DFT results

MnP-type GePd | r2SCAN+D3 | a 5.734 angstrom | cell length b 3.547 angstrom | cell parameter along the c axis 6.237 angstrom [expt.: a = 5.8, b = 3.5 Å (powder, X-ray diffraction, on the paper's own axes)]
NaBO2 [R-3c] | SCAN | a 11.797 angstrom | cell parameter along the c axis 6.296 angstrom [expt.: a = 11.93, c = 6.46 Å]
Cu2ZnSiS4 [Pmn21] | SCAN | a 7.298 angstrom | cell length b 6.389 angstrom | cell parameter along the c axis 6.099 angstrom [expt.: a = 7.437, b = 6.4, c = 6.139 Å (single crystal, 296 K, single-crystal X-ray diffraction, on the paper's own axes)]
Pd [Fm-3m] | GGA-PBE | a 3.943 angstrom [expt.: a = 3.89 Å (fcc, 298 K)]
InSb2S4Cl [C2/m] | HSE06 | a 20.495 angstrom | cell length b 3.847 angstrom | cell parameter along the c axis 12.001 angstrom | angle between the a and c axes 120.04 deg [expt.: a = 19.877, b = 3.852, c = 11.484 Å (293 K, X-ray diffraction, on the paper's own axes)]
orthorhombic Cs2O4S | HSE06 | a 8.372 angstrom | cell length b 6.291 angstrom | cell parameter along the c axis 11.064 angstrom [expt.: a = 8.218, b = 6.244, c = 10.916 Å (diffraction, on the paper's own axes)]
CdCsInTe3 [C2/c] | r2SCAN+rVV10 | a 12.591 angstrom | cell length b 12.591 angstrom | cell parameter along the c axis 24.510 angstrom | angle between the a and c axes 97.37 deg
monoclinic CLi2O3 | rVV10 | a 8.386 angstrom | cell length b 4.991 angstrom | cell parameter along the c axis 6.141 angstrom | angle between the a and c axes 114.63 deg [expt.: a = 8.361, b = 4.977, c = 6.196 Å (298 K, neutron powder diffraction, on the paper's own axes)]